First-principles data

fergusonite lutetium niobate, Pt_Lu, 1 in every 4 substituted
functional: HISS
calculated largest energy gap near the Fermi level: 2.872 eV
calculated HOMO-LUMO energy gap ΔEHL: 2.872 eV
total magnetization of the cell: 1 μ_B
maximum site-projected spin moment: 0.616 μ_B

magnesium chromate (C2/m), N_O (site 3 of 5), 1 in every 32 substituted
functional: PBE0
calculated largest energy gap near the Fermi level: 3.179 eV
calculated HOMO-LUMO energy gap ΔEHL: 3.179 eV
total magnetization of the cell: 1 μ_B
maximum site-projected spin moment: 0.571 μ_B

CuZn2WO6 (P1), V_O× (site 1 of 6), simulation box of 30 atoms
functional: AM05
calculated largest energy gap near the Fermi level: 0.804 eV
calculated HOMO-LUMO energy gap ΔEHL: 0.000 eV

Zr3GeO8 (I-42m), Ag substituting for Ge, 1 in 4
functional: hybrid DFT (HSE06)
calculated largest energy gap near the Fermi level: 2.509 eV
calculated HOMO-LUMO energy gap ΔEHL: 2.233 eV
total magnetization of the cell: 1 μ_B
maximum site-projected spin moment: 0.597 μ_B

ordered Cd0.75Hg0.25S (Pm)
functional: r²SCANh+SOC
calculated largest energy gap near the Fermi level: 1.655 eV
calculated HOMO-LUMO energy gap ΔEHL: 1.655 eV

GaNbO4 (C2/m), Pb substituting for Ga, 1 in 6
functional: SOGGA
calculated largest energy gap near the Fermi level: 1.804 eV
calculated HOMO-LUMO energy gap ΔEHL: 0.166 eV

elpasolite K2LiAlH6, V_Li×, simulation box of 40 atoms
functional: DFT (PBEsol)
calculated largest energy gap near the Fermi level: 2.527 eV
calculated HOMO-LUMO energy gap ΔEHL: 0.000 eV

MgAs2 (I4122)
functional: hybrid DFT (HSE06)
calculated largest energy gap near the Fermi level: 1.553 eV
calculated HOMO-LUMO energy gap ΔEHL: 1.553 eV

geikielite (magnesium titanate)
functional: DFT-LDA
calculated largest energy gap near the Fermi level: 3.491 eV
calculated HOMO-LUMO energy gap ΔEHL: 3.491 eV
observed: band gap 3.7 eV (298 K)

Ag3NO3Se (R3c), Sn substituting for Se, 1 in 4
functional: DD-r²SCANH
calculated largest energy gap near the Fermi level: 1.110 eV
total magnetization of the cell: 2 μ_B
maximum site-projected spin moment: 0.540 μ_B

Cs2AgNbSe4 (Fddd), W_Nb, 1 in every 4 substituted
functional: revM06
remark: doubtful: the run may have ended in a false, metastable or unconverged electronic or spin state
calculated largest energy gap near the Fermi level: 2.268 eV
calculated HOMO-LUMO energy gap ΔEHL: 0.000 eV
maximum site-projected spin moment: 0.832 μ_B

BeZn3SeTe3 (Cm), V_Se×, simulation box of 32 atoms
functional: DD-r²SCANH
calculated largest energy gap near the Fermi level: 2.277 eV
calculated HOMO-LUMO energy gap ΔEHL: 2.277 eV

Sr3SeF3 (R-3), O_F, 1 in every 12 substituted
functional: DFT (PBEsol)
calculated largest energy gap near the Fermi level: 1.437 eV
calculated HOMO-LUMO energy gap ΔEHL: 0.000 eV

Rb2TeBr4I2 (I4/m), Se substituting for Br, 1 in 20
functional: r²SCAN+rVV10
calculated largest energy gap near the Fermi level: 1.161 eV
calculated HOMO-LUMO energy gap ΔEHL: 0.374 eV

BN (F-43m)
functional: HSE06@PBE
calculated largest energy gap near the Fermi level: 5.866 eV
calculated HOMO-LUMO energy gap ΔEHL: 5.866 eV
observed: band gap 6.17 eV (cubic, single crystal, indirect, estimated from luminescence, cathodoluminescence)

BiSF, O_S in a sheet, 8.33% O doping
functional: hybrid DFT (HSE06)
calculated largest energy gap near the Fermi level: 2.760 eV
calculated HOMO-LUMO energy gap ΔEHL: 2.760 eV

ZnN6 (C2), Fe substituting for Zn, 1 in 4
functional: hybrid DFT (HSE06)
remark: doubtful
calculated largest energy gap near the Fermi level: 3.602 eV

CaCu2SiS4 (I-42m), Pd_Cu, 1 in every 8 substituted
functional: DD-r²SCANH
remark: doubtful
calculated largest energy gap near the Fermi level: 1.472 eV

CsK2Br3 (Immm), V_Br× (site 2 of 2), simulation box of 30 atoms
functional: DFT (PBEsol)
remark: doubtful: the moment doesn't fit the electron count, so bands are partly filled on this k-mesh
calculated largest energy gap near the Fermi level: 3.634 eV
calculated HOMO-LUMO energy gap ΔEHL: 0.000 eV

Sr3Sc2Cu2O5Se2 (I4/mmm), V_O× (4-fold site), simulation box of 28 atoms
functional: hybrid DFT (HSE06)
calculated largest energy gap near the Fermi level: 1.110 eV
calculated HOMO-LUMO energy gap ΔEHL: 1.110 eV
observed: undoped Sr3Sc2Cu2O5Se2 (I4/mmm): band gap 2.9 eV

LiAcSbH (P3m1), neutral H vacancy, 32-atom cell
functional: hybrid DFT (HSE06)
calculated largest energy gap near the Fermi level: 0.909 eV
calculated HOMO-LUMO energy gap ΔEHL: 0.342 eV
total magnetization of the cell: 1 μ_B
maximum site-projected spin moment: 0.059 μ_B

Hg6SeTe5 (P2), Cl_Te (site 1 of 3), 1 in every 10 substituted
functional: hybrid DFT (HSE06)
calculated largest energy gap near the Fermi level: 0.595 eV
calculated HOMO-LUMO energy gap ΔEHL: 0.000 eV

niobium pentoxide (P-1), Ru_Nb, 1 in every 8 substituted
functional: hybrid DFT (HSE06)
calculated largest energy gap near the Fermi level: 2.324 eV
calculated HOMO-LUMO energy gap ΔEHL: 2.324 eV
total magnetization of the cell: 3 μ_B
maximum site-projected spin moment: 1.464 μ_B
observed: undoped Nb2O5 (orthorhombic T-phase, Pbam): band gap 3.42 eV (powder, UV-vis spectroscopy)

orthorhombic indium monosulfide, Ir_In, 1 in every 16 substituted
functional: hybrid DFT (HSE06)
remark: doubtful
calculated largest energy gap near the Fermi level: 0.890 eV
calculated HOMO-LUMO energy gap ΔEHL: 0.890 eV
observed: undoped InS (β, orthorhombic, Pnnm): band gap 2.07 eV (indirect)

Mg3Cd3Se4Te2 (P1), neutral Mg vacancy (site 1 of 3), 24-atom cell
functional: hybrid DFT (HSE06)
calculated largest energy gap near the Fermi level: 1.722 eV
calculated HOMO-LUMO energy gap ΔEHL: 0.000 eV
maximum site-projected spin moment: 0.517 μ_B

InAl5N5P (Cm), neutral P-on-N antisite (site 4 of 5), 36-atom cell
functional: hybrid DFT (HSE06)
calculated largest energy gap near the Fermi level: 0.785 eV
calculated HOMO-LUMO energy gap ΔEHL: 0.785 eV

BaNiO3 (P63mc)
functional: r²SCAN0
remark: doubtful
calculated largest energy gap near the Fermi level: 4.356 eV
calculated HOMO-LUMO energy gap ΔEHL: 4.356 eV

GeSi5 (Pmm2)
functional: GFN1-xTB (tight binding)
calculated largest energy gap near the Fermi level: 0.260 eV
calculated HOMO-LUMO energy gap ΔEHL: 0.260 eV

RbScTl2I6 (R3), Pb_Tl (site 1 of 2), 1 in every 6 substituted
functional: DSH
remark: doubtful
calculated largest energy gap near the Fermi level: 2.175 eV
total magnetization of the cell: 1 μ_B

GaBNP (P3m1), B_Ga×, simulation box of 36 atoms
functional: DFT (r2SCAN)
calculated largest energy gap near the Fermi level: 0.560 eV
calculated HOMO-LUMO energy gap ΔEHL: 0.560 eV

ordered Sn0.5Ge0.5Te (C2), V_Sn× (site 1 of 3), simulation box of 36 atoms
functional: hybrid DFT (HSE06)
calculated largest energy gap near the Fermi level: 0.573 eV
calculated HOMO-LUMO energy gap ΔEHL: 0.000 eV

Sc4GeO8 (C2/m)
functional: MS1
calculated largest energy gap near the Fermi level: 3.913 eV
calculated HOMO-LUMO energy gap ΔEHL: 3.913 eV